Calculations on monoclinic ordered Mg0.25Zn0.75Sb (space group P21, #4) with HSE06 yield a calculated least direct gap of 1.15 eV.
With HSE06, we obtain for Ca4Nb2O9 (space group P3c1) a calculated least direct gap of 5.10 eV.
With r²SCAN, we obtain for BeGeN2 (space group I-42d) a calculated least direct gap of 3.84 eV. In the lab, BeGeN2 (Pmc21) shows a band gap of 4.9 eV (powder, diffuse reflectance).
With HSE06, we obtain for monoclinic sodium gold hafnium oxide NaAu3Hf2O6 (space group C2/m, #12) a calculated least direct gap of 2.99 eV.
Calculations on K4(O2)F2 (space group Cmmm) with HSE06 yield a calculated least direct gap of 2.03 eV.
With HSE06, we obtain for orthorhombic-I ZrO2 (space group Pbca, #61) a calculated least direct gap of 5.52 eV. Experiment gives ZrO2 (monoclinic, P21/c) a smallest direct gap of 5.3 eV (electron energy loss spectroscopy).
Calculations on Be3V2O8 (space group C2) with HSEsol yield a calculated least direct gap of 4.70 eV, a density of 3.45 g/cm³ and an energy above competing phases of 107 meV/atom.
Calculations on hexagonal molybdenum sulfide MoS2 (space group P-6m2, #187) with HSE06+D3 yield a calculated least direct gap of 2.35 eV, a calculated band gap with spin-orbit coupling of 1.73 eV, a density of 4.85 g/cm³ and an energy above competing phases of 43 meV/atom. Measurements on MoS2 (hexagonal, molybdenite, P63/mmc) find a density of 5.06 g/cm³ (288 K).
Calculations on cubic yttrium zirconium oxide Y2Zr2O7 (space group Fd-3m, #227) with HSE06 yield a calculated least direct gap of 4.55 eV, a density of 5.47 g/cm³ and an energy above competing phases of 54 meV/atom.
With HSE06, we obtain for HgAs (space group P-3m1) a calculated least direct gap of 1.29 eV.
With HSE06, we obtain for trigonal magnesium cadmium zinc arsenide MgCdZnAs2 (space group P3m1, #156) a calculated least direct gap of 0.91 eV.
With r2SCANh, we obtain for trigonal CdInGeAsSeBr2 (space group P3m1, #156) a calculated least direct gap of 1.52 eV, a density of 5.02 g/cm³ and an energy above competing phases of 40 meV/atom.
Calculations on CdAu2SnS4 (space group P-42c) with HSE06 yield a calculated least direct gap of 2.33 eV.
Calculations on HgCl2 (space group Pnnm) with HSE06 yield a calculated least direct gap of 3.95 eV. Experiment gives HgCl2 (Pnma) a band gap of 4.4 eV.
With HSE06, we obtain for orthorhombic ZnInNS (space group Pmn21, #31) a calculated least direct gap of 1.48 eV.
Calculations on orthorhombic rubidium copper iodide RbCu2I3 (space group Cmcm, #63) with HSE06 yield a calculated least direct gap of 3.60 eV.